DFT results

## Ca2GeO6Ti in I4/m, No. 87
hybrid DFT (HSE06) results
computed least direct gap: 4.68 eV
density: 4.60 g/cm³
energy above competing phases: 44 meV/atom

## lanthanum lutetium oxide LaLuO3 in P3m1, No. 156
hybrid DFT (HSE06) results
formation energy: -3.50 eV/atom

## lithium titanium oxide Li3Ti2O5 in Cm, No. 8
r2SCAN+U results
remark: the magnetic order is undecided
largest atomic moment: 0.57 μB
magnetisation: 0.00 T
lead of parallel spins over the best other order: -1 meV per magnetic atom

## CCa4La2Te5 in P-3m1, No. 164
r2SCAN+rVV10 results
volume: 29.9 Å³/atom

## titanium manganese aluminum carbide TiMn2AlC2 in P6_3/mmc, No. 194
DFT (r2SCAN) results
magnetic moment: 0.00 μB/atom

## potassium lithium niobium oxide KLi2NbO4 in Ama2, No. 40
DFT (r2SCAN) results
magnetic moment: 0.00 μB/atom

## iron rhenium chloride Fe2ReCl10 in C2/m, No. 12
r2SCAN+U+rVV10 results
computed band gap: 0.19 eV

## potassium ruthenium tantalum oxide K2RuTaO6 in P4/mmm, No. 123
DFT (r2SCAN) results
largest atomic moment: 1.25 μB
magnetisation: 0.00 T
lead of parallel spins over the best other order: -219 meV per magnetic atom

## yttrium platinum telluride Y2PtTe2 in R-3m, No. 166
r2SCAN+rVV10 results
density: 6.74 g/cm³
cohesive energy: 5.14 eV/atom
states at Fermi level: 0.096 per eV per atom

## tsumoite (BiTe)
DFT (r2SCAN) results
volume: 36.3 Å³/atom
lab value: volume 33.94 Å³/atom (diffraction)

## AuCrS2 in R-3m
DFT (r2SCAN) results
formation energy: -0.76 eV/atom

## rock-salt MgSe in Fm-3m
DD-RSH-CAM with spin-orbit coupling results
computed excess of the least direct gap over the band gap by DD-RSH-CAM: 1.00 eV

## lanthanum cerium oxide La2CeO5 in Pnma, No. 62, temperature: 300
Boltzmann equation in PET-OMat, on a structure that the potential relaxed and DFT didn't results
share of the lattice thermal conductivity that is tunnelling between modes at 300 K by the Boltzmann equation in a learned potential: 24 %
share of the heat-carrying phonons' scattering that is by four-phonon collisions at 300 K by the Boltzmann equation in a learned potential: 3 %
free path beyond which half of the heat is carried at 300 K by the Boltzmann equation in a learned potential: 10.2 nm
lattice thermal conductivity along a at 300 K by the Boltzmann equation in a learned potential: 2.19 W/(m K)
lattice thermal conductivity along b at 300 K by the Boltzmann equation in a learned potential: 3.66 W/(m K)
lattice thermal conductivity along c at 300 K by the Boltzmann equation in a learned potential: 2.43 W/(m K)

## LaHSe in P63/mmc
r2SCAN+rVV10 results
magnetic moment: 0.00 μB/atom

## Cs2S3TeZn3 in Cc, No. 9
r2SCAN+rVV10 results
volume: 27.5 Å³/atom

## Hg2Ni2SF6 in Fd-3m
DFT (r2SCAN) results
magnetic moment: 0.00 μB/atom